First-principles data

crystal, space group, system, functional, result, experiment
In3Ga2P5, No. 160, +0.75% uniaxial strain along [11-20], PET-OMat-S (machine-learned potential), "energy relative to the unstrained cell 0.357 meV/atom; uniaxial stress, positive in tension 0.655 GPa", -
CoAu2AgSn4, No. 10, -, DFT-PBEsol, volume 20.6 Å³/atom, -
W3TiS6Se2, No. 44, -, PBE+D3(BJ), density of states within about 0.4 eV of the Fermi level 0.305 states/eV per atom, -
Mg3Zn3STe5, No. 156, -, DFT-r2SCAN, volume 29.2 Å³/atom, -
Y2AlBN4, No. 6, -, HSE06@PBE, calculated band gap 1.33 eV, -
Sr2TaSnO6, No. 123, -, MACE-MPA-0 (machine-learned potential), bulk modulus 73 GPa, -
Re2HgGa, No. 123, -, DFT-PBE, density of states within about 0.2 eV of the Fermi level 0.930 states/eV per atom; mean Fermi velocity 4.502 10⁵ m/s, -
CsCl-type cesium hydride, No. 221, -, PBE0, calculated band gap 4.17 eV, CsH (Fm-3m): band gap = 4.4 eV (at zero pressure)
Ga2AlN3, No. 156, +1.6% biaxial strain in the (10-10) plane, HSE06@PBE, calculated band gap 3.39 eV, "Ga2AlN3 (alloy, P63mc): band gap = 4.09 eV (film, photoluminescence peak)"
A15 Nb3Au, -, -, DFT-PBEsol, density of states within about 0.2 eV of the Fermi level 1.431 states/eV per atom, -
Hf5ZrC2N4, No. 164, -, MACE-MPA-0 (machine-learned potential), lowest optical phonon at the zone centre (negative if imaginary) 66.07 cm⁻¹, -
LiF2, No. 64, on the lattice of AgF2, r²SCAN+rVV10, density of states within about 0.4 eV of the Fermi level 1.365 states/eV per atom; highest zone-centre vibration of the computed cell 482.9 cm⁻¹, -